Zr2Ru3PdSi2Ge (Amm2) by HSE06 → E_form -0.83 eV/atom
MgNa4Se6Si2 (C2, #5), uniaxial strain ε = -3% along [100] by r2SCAN → calculated minimum direct energy gap 3.285 eV; vs experimental value: unstrained MgNa4Se6Si2 (C2): band gap = 2.85 eV (UV-vis-NIR diffuse reflectance)
Li2CP2 (I4/mmm) by PBEsol → E_form 0.04 eV/atom
Ag7Cu (Fmmm) by PBEsol → bulk modulus B 123 GPa